Simulation summary

Q: What does DFT-LDA give for Ni3La2 (Cmce) (+2% [001] uniaxial strain)?
A: The computed band gap Eg is 0.00 eV.

Task: estimate the r2SCAN+rVV10 result for β-Mn2V2O7 (C2/m) (-0.8% biaxial strain in the (001) plane).
Answer: computed band gap Eg 0.34 eV
In the lab, unstrained Mn2V2O7 (beta, monoclinic thortveitite-like, C2/m) shows a band gap of 1.75 eV (powder, UV-vis diffuse reflectance).

Task: estimate the HSE06+D3(BJ) result for C2H2Cl4 (P21/c) (at 2 GPa).
Answer: computed band gap Eg 6.51 eV

Task: estimate the revPBE0 result for stannite-type CdCu2SiTe4 (+2.4% biaxial strain parallel to (110)) (remark: doubtful: the k-points may have missed a band edge, or a crossing of bands).
Answer: computed band gap Eg 1.74 eV

Task: estimate the HSE06 hybrid DFT result for Cu3Ta2 (I4/mmm).
Answer: computed band gap Eg 0.00 eV

Q: What does GAM give for Cd6MgS7 (R3m)?
A: The computed band gap Eg is 1.70 eV.

Task: estimate the DFT (PBEsol) result for InLiKAs (R3m).
Answer: computed band gap Eg 0.57 eV

Q: What does r2SCAN meta-GGA give for NbSi2C3 (P3m1) (under 6 GPa)?
A: The computed band gap Eg is 0.00 eV.

Task: estimate the HSE06 hybrid DFT result for InAuPd (I4mm) (-2.25% [001] uniaxial strain).
Answer: computed band gap Eg 0.00 eV

Task: estimate the GW (G0W0 from HSE06) result for Ga2Ca2O5 (Ima2) (+2% biaxial strain parallel to (001)).
Answer: computed band gap Eg 4.40 eV

Q: What does HSE06+D3(BJ) give for BSe (P-3m1)?
A: The computed band gap Eg is 2.75 eV.

Task: estimate the TASK result for PbSr4Te5 (I4/mmm).
Answer: computed band gap Eg 2.34 eV

Task: estimate the HISS result for Co2WNb2Ti (I4mm) (-1.5% biaxial strain parallel to (001)).
Answer: computed band gap Eg 0.00 eV

Task: estimate the HSE06 hybrid DFT result for CoTeCl (P-1) (at the lattice parameters of CoSeCl).
Answer: computed band gap Eg 1.44 eV

Task: estimate the HSE06 hybrid DFT result for Al2Zn2Ti2Hf (C2/m) (+1.5% biaxial strain parallel to (001)).
Answer: computed band gap Eg 0.00 eV

Q: What does r2SCAN meta-GGA give for Zn2Pd3NiCa4 (C2)?
A: The computed band gap Eg is 0.00 eV.